Simulation summary

CuNbO3 (No. 12), biaxially strained by +2.4% in the (001) plane, cell otherwise fixed by HSE06 → calculated energy gap 2.09 eV; vs measured: unstrained CuNbO3 (C2/m): band gap 1.89 eV (powder, diffuse reflectance)
Ta4Nb2Mo5W (I4/mmm) by LDA (remark: doubtful: it includes the strain energy of another functional's geometry) → ΔE_mix vs. P4/mmm Ta2NbMo3 and P4/mmm Ta2NbW3 0.788 meV/atom
LaYRu2Si2 (No. 99) by PET-OMat-S (machine-learned potential) → ΔE_f -0.80 eV per atom
Mg2CdZnO4 (No. 121) by r2SCAN → conduction-band effective mass 0.27 m_e
WZnAl2 (No. 119), -2% (001) biaxial strain by PET-OMat-S (machine-learned potential) → volume per atom 14.4 A^3/atom
SrMg2Zn2Ga2 (No. 166) by r2SCAN+SOC → DOS near E_F (about ±0.2 eV) 0.248 states/eV per atom
TlNbO3 (R3m) by PBEsol → lowest zone-center optical phonon frequency (negative if imaginary) 104.8 1/cm, mean clamped-ion dielectric constant 6.990, isotropically averaged refractive index n(λ → ∞) 2.644
LaZrTaO6 (No. 163), in the unit cell of LaTiTaO6 by PBEsol → static ε_r 22.5
CuAgS4O10 (P-1), on the lattice of CuAgSe4O10 by HISS → calculated lowest direct band-gap energy E_dir 1.673 eV, maximum site-projected spin moment 0.754 μ_B
Ti2CuGe (No. 123), in the unit cell of Ti2CuSn by r2SCAN (remark: without LO-TO splitting) → highest optical phonon frequency at Γ 284 1/cm
InAgAs2 (No. 10) by BEEF-vdW → calculated energy gap 0.00 eV
Cs2Au2Se3S (Amm2) by optB88-vdW → directionally averaged hole effective mass (harmonic mean) 1.033 m_e
RuIr2 (P-3m1) by optB88-vdW → DOS near E_F (about ±0.2 eV) 0.964 states/eV per atom, average v_F 6.194 10⁵ m/s
Cd2SeTe (P3m1) by r2SCAN (remark: without LO-TO splitting) → highest optical phonon frequency at Γ 173 1/cm
Mg3RhGa2 (Immm), +1% uniaxial strain along [100] by HSE06 (remark: doubtful: it relaxed to a cell whose proportions differ from the given one's by over 8%) → calculated energy gap 0.00 eV
Ba2HgP2 (I4/mmm) by r2SCAN → ΔE_f -0.99 eV per atom